{"formula": "NaLuS2(0001) slab", "sg": "R-3m", "xc": "r2SCAN+rVV10", "semi-local DFT ionization potential (IP) [eV]": 3.09, "semilocal EA [eV]": 0.49}
{"formula": "perovskite CaSnO3", "xc": "r2SCAN+U", "calculated smallest valence-to-conduction band separation at the same k-point [eV]": 3.37}
{"formula": "chalcopyrite BeSnP2", "xc": "DD-r2SCANH with spin-orbit coupling", "calculated bandgap [eV]": 1.7}
{"formula": "MgCd4Te5", "sg": "I-4m2", "xc": "r2SCAN+rVV10", "bulk modulus [GPa]": 42}
{"formula": "RbKMn2Ga4(PO4)6·4H2O", "sg": "C2", "case": "neutral Mn vacancy, Mn-rich", "xc": "r2SCAN+U", "E_f [eV]": 6.1}
{"formula": "Ca4TbO(BO3)3", "sg": "Cm", "xc": "HSE06", "remark": "4f levels left out", "calculated smallest valence-to-conduction band separation at the same k-point [eV]": 6.23}
{"formula": "BiNbO4", "sg": "Cmc21", "xc": "HSE06", "calculated bandgap [eV]": 3.6, "expt.": "BiNbO4 (Pnna): band gap = 3.08 eV (powder, diffuse reflectance)"}
{"formula": "Ag2CdGeS4", "sg": "Pmn21", "xc": "HSE06+D3", "cell volume per atom [Å^3/atom]": 22}
{"formula": "GdNi3ZnB", "sg": "P6/mmm", "xc": "r2SCAN", "cell volume per atom [Å^3/atom]": 13}
{"formula": "Ga3Rh(NO2)4(NO3)16(100) slab", "sg": "P1", "xc": "r2SCAN+rVV10", "surface energy σ [J m⁻²]": 0.2}
{"formula": "PrPt2Zn4(100) slab", "sg": "P42/mnm", "xc": "r2SCAN", "surface energy σ [J m⁻²]": 1.2}
{"formula": "TiPtZn2", "sg": "Fm-3m", "xc": "LDA", "net magnetic moment μ [μ_B/atom]": 0.0}